First-principles data

HfTiN (Cmmm) | DFT (PBEsol) | V/N 13.6 Å³/atom
CuAl$_7$ (C2/m), external pressure of 3 GPa | DFT (PBEsol) | V/N 15.0 Å³/atom
indium monosulfide (P6$_3$/mmc), B4-type starting model | r2SCAN+rVV10 | V/N 26.6 Å³/atom [measured: InS (Pnnm): volume 23.29 Å³/atom (diffraction)]
ordered In$_{0.5}$Ga$_{0.5}$As$_{0.5}$P$_{0.5}$ (Pmm2) | DFT (PBEsol) | V/N 24.0 Å³/atom
ordered AgGaSe$_{1.5}$Te$_{0.5}$ (P3m1) | PBE+D3(BJ) | V/N 27.1 Å³/atom
FeSi-type ruthenium monosilicide (P2$_1$3) | PET-MAD-S 1.6 (machine-learned potential) | V/N 13.1 Å³/atom
germanium ditelluride (P3$_2$21) | PBE+D3(BJ) | V/N 31.0 Å³/atom
ordered Zr$_{0.75}$Ti$_{0.25}$O$_2$ (I$\bar{4}$2m) | MACE-MPA-0 (machine-learned potential) | V/N 11.5 Å³/atom
layered perovskite Sr2RuO4 (I4/mmm), -1.6% biaxial strain in the (001) plane | DFT (PBE) | V/N 13.6 Å³/atom [measured: unstrained Sr2RuO4 (I4/mmm): volume 13.64 Å³/atom (diffraction)]
BaSrNCl (R3m) | SevenNet-l3i5 (machine-learned potential) | V/N 26.0 Å³/atom
ordered In$_{0.75}$Ga$_{0.25}$N (Pm) | r2SCAN+D4 | V/N 14.4 Å³/atom
ErZn$_5$ (P6/mmm), uniaxial strain ε = -0.5% along [0001] | MACE-MPA-0 (machine-learned potential) | V/N 16.6 Å³/atom [measured: unstrained ErZn5 (P6/mmm): volume 17.54 Å³/atom (diffraction)]
ordered GeS$_{0.125}$Se$_{0.875}$ (Pm) | rev-vdW-DF2 | V/N 23.1 Å³/atom
LiSbF$_2$Br$_2$ (P4mm) | PBE+D3(BJ) | V/N 19.5 Å³/atom
t-hafnium oxide | DFT (PBEsol) | V/N 10.9 Å³/atom [measured: HfO2 (P21/c): volume 11.53 Å³/atom (diffraction)]
Ga$_3$PAs$_2$ (Imm2) | DFT (PBEsol) | V/N 21.8 Å³/atom
In$_2$BAs$_3$ (P3m1) | MACE-MPA-0 (machine-learned potential) | V/N 24.5 Å³/atom
B1 magnesium telluride | DFT (PBEsol) | V/N 25.8 Å³/atom [measured: MgTe (P63mc): volume 33.00 Å³/atom (diffraction)]
Ca$_3$SiGe$_5$ (R3), -2.4% (0001) biaxial strain | PET-MAD-S 1.6 (machine-learned potential) | V/N 22.1 Å³/atom
InVN$_2$Cl$_2$ (Cm) | PBE+D3(BJ) | V/N 18.8 Å³/atom
Pb$_3$HfZrTiO$_9$ (P3m1), -1% (0001) biaxial strain | PET-MAD-S 1.6 (machine-learned potential) | V/N 13.6 Å³/atom
fluorite-type SnO2 (Fm-3m) | DFT (LDA) | V/N 10.7 Å³/atom [measured: SnO2 (P42/mnm): volume 11.91 Å³/atom (diffraction)]
ordered Ba$_{0.5}$Sr$_{0.5}$RuO$_3$ (Amm2), +2.4% (001) biaxial strain | DFT (PBEsol) | V/N 12.7 Å³/atom
klockmannite copper(II) selenide (P6$_3$/mmc), uniaxial strain ε = +0.8% along [0001] | PET-OMat-S (machine-learned potential) | V/N 20.5 Å³/atom [measured: unstrained CuSe (P63/mmc): volume 19.31 Å³/atom (diffraction)]